First-principles data

According to r²SCAN, Sc2Se2Te (Immm) has a lattice parameter a of 3.986 angstrom, a cell parameter along the b axis of 5.376 angstrom, a lattice constant c of 12.66 angstrom, a ρ of 4.595 g/cm³, an average nearest-neighbour interatomic distance of 2.742 angstrom and a shortest bond length from Sc to its first coordination sphere of 2.700 angstrom.
According to r²SCAN, HgCd4Te5 (I-4) has a lattice parameter a of 10.37 angstrom, a lattice constant c of 6.560 angstrom, a ρ of 6.061 g/cm³ and an average nearest-neighbour interatomic distance of 2.839 angstrom.
According to rVV10, IF3 (Cmc21) (remark: doubtful: the cell's symmetry or starting geometry may have kept it from a lower structure) has a lattice parameter a of 5.228 angstrom, a cell parameter along the b axis of 7.715 angstrom, a lattice constant c of 6.860 angstrom, a ρ of 4.414 g/cm³, an average nearest-neighbour interatomic distance of 2.035 angstrom and a shortest bond length from F to its first coordination sphere of 1.957 angstrom.
According to r²SCAN, Al3BN2P2 (P-4m2) (pressure: 4 GPa) has a lattice parameter a of 3.295 angstrom, a lattice constant c of 9.241 angstrom, a ρ of 3.008 g/cm³, an average nearest-neighbour interatomic distance of 1.940 angstrom, a shortest bond length from N to its first coordination sphere of 1.913 angstrom and a longest N bond length in the first coordination shell of 1.929 angstrom.
At the r²SCAN level, delafossite GaCuO2 (pressure: 2.5 GPa) shows a lattice parameter a of 2.948 angstrom, a lattice constant c of 17.11 angstrom, a ρ of 6.394 g/cm³, an average nearest-neighbour interatomic distance of 1.877 angstrom, a shortest bond length from O to its first coordination sphere of 1.844 angstrom and a longest O bond length in the first coordination shell of 1.978 angstrom. Experimentally, GaCuO2 (R-3m) at ambient pressure has a density of 6.034 g/cm³ (X-ray). Experimentally, GaCuO2 (delafossite, R-3m) at ambient pressure has a = 2.98 Å.
According to r²SCAN, NbLaCa2O6 (R3) (+1% equibiaxial strain in (0001)) has a lattice parameter a of 5.829 angstrom, a lattice constant c of 14.81 angstrom, a ρ of 4.663 g/cm³, an average nearest-neighbour interatomic distance of 2.107 angstrom, a shortest bond length from Nb to its first coordination sphere of 1.954 angstrom and a longest Nb bond length in the first coordination shell of 2.090 angstrom.
At the r²SCAN level, rhombohedral NbLiO3 (R3c) shows a lattice parameter a of 5.137 angstrom, a lattice constant c of 13.89 angstrom, a ρ of 4.641 g/cm³, an average nearest-neighbour interatomic distance of 1.913 angstrom and an average bond length from Li to its 6 closest atoms of 2.144 angstrom. In experiments on NbLiO3 (R3c), a = 5.148 Å (trigonal, single crystal) and the density is 4700 kg/m³ (single crystal, trigonal 3m).
At the r²SCAN level, MoPd2 (R-3m) shows a lattice parameter a of 2.772 angstrom, a lattice constant c of 20.36 angstrom, a ρ of 11.35 g/cm³ and an average nearest-neighbour interatomic distance of 2.737 angstrom.
At the HSE level, TaLuO4 (P2/c) (+0.8% [010] uniaxial strain) shows a lattice parameter a of 5.005 angstrom, a cell parameter along the b axis of 5.723 angstrom, a lattice constant c of 5.223 angstrom, a ρ of 9.341 g/cm³, an average nearest-neighbour interatomic distance of 1.968 angstrom and a shortest bond length from Lu to its first coordination sphere of 2.199 angstrom. Experimentally, TaLuO4 (M'-type fergusonite, P2/a, P2/c) has a = 5.237, b = 5.424, c = 5.058 Å (ceramic, P2/a setting, powder XRD, on the paper's own axes). Experimentally, unstrained TaLuO4 (phase not stated) has a density of 9.75 g/cm³.
According to r²SCAN, Ir3Co2Ti3 (P-62m) has a lattice parameter a of 6.590 angstrom, a lattice constant c of 2.907 angstrom, a ρ of 12.73 g/cm³, an average nearest-neighbour interatomic distance of 2.507 angstrom, a shortest bond length from Ir to its first coordination sphere of 2.572 angstrom and a longest Ir bond length in the first coordination shell of 2.907 angstrom.
According to r2SCAN+D3(BJ), Pt2TaSSe5 (P3m1) has a lattice parameter a of 3.614 angstrom, a lattice constant c of 17.06 angstrom, a ρ of 8.588 g/cm³, an average nearest-neighbour interatomic distance of 2.513 angstrom, a shortest bond length from S to its first coordination sphere of 2.411 angstrom and a longest S bond length in the first coordination shell of 2.411 angstrom.
At the r²SCAN level, Al3Au2IrTi2Hf (Amm2) shows a lattice parameter a of 4.040 angstrom, a cell parameter along the b axis of 11.47 angstrom, a lattice constant c of 6.561 angstrom, a ρ of 10.28 g/cm³ and an average nearest-neighbour interatomic distance of 2.576 angstrom.